Simulation summary

Task: estimate the PBE+U result for CoZn2Sb2O8 (space group C2/c, #15).
Answer: magnetic moment 0.23 μB/atom

Q: What does GGA-PBEsol give for MnZnS2 (space group Cm, #8) (biaxial ε∥ = +1%, (001) plane)?
A: The magnetic moment is 0.00 μB/atom.

Q: What does GGA-PBE give for LiFeS2 (space group P-3m1, #164) (under +1.8% shear between [0001] and [1-100])?
A: The magnetic moment is 0.25 μB/atom.

Q: What does HSE give for NbMo2ReS8 (space group P3m1, #156) (remark: doubtful: the k-mesh, or the interpolation on it, may be too coarse)?
A: The magnetic moment is 0.12 μB/atom.

As measured, Fe0.5Ni0.5 (alloy, Fm-3m) has a saturation moment per atom of 1.65 μB (magnetisation).
Task: estimate the GGA-PBEsol result for L10 NiFe (space group P4/mmm).
Answer: magnetic moment 1.60 μB/atom

Task: estimate the GGA-PBE result for LiMnO2 (space group R3m, #160) (remark: not the ground state).
Answer: magnetic moment 1.00 μB/atom

Task: estimate the HSE result for Ba2RuSnO6 (space group P4/mmm, #123) (under uniaxial strain of +2% in the [100] direction).
Answer: magnetic moment 0.20 μB/atom

Q: What does rVV10 give for ThCo2Sn2 (space group P4/nmm, #129) (magnetic moments reversed on every other (110) plane)?
A: The magnetic moment is 0.12 μB/atom.

Q: What does GGA-PBE give for MnFeNi2 (space group P4/mmm, #123) (biaxial ε∥ = -2%, (001) plane)?
A: The magnetic moment is 0.00 μB/atom.

Task: estimate the HSEsol result for CuSc2PbO6 (space group P-6m2, #187).
Answer: magnetic moment 0.06 μB/atom

Q: What does GGA-PBE give for RuCo4Cu (space group C2/m, #12) (uniaxial [100] strain of +2.4%, laterally clamped)?
A: The magnetic moment is 1.07 μB/atom.

Task: estimate the rSCAN result for Ta6VSiC4 (space group P-6m2, #187).
Answer: magnetic moment 0.20 μB/atom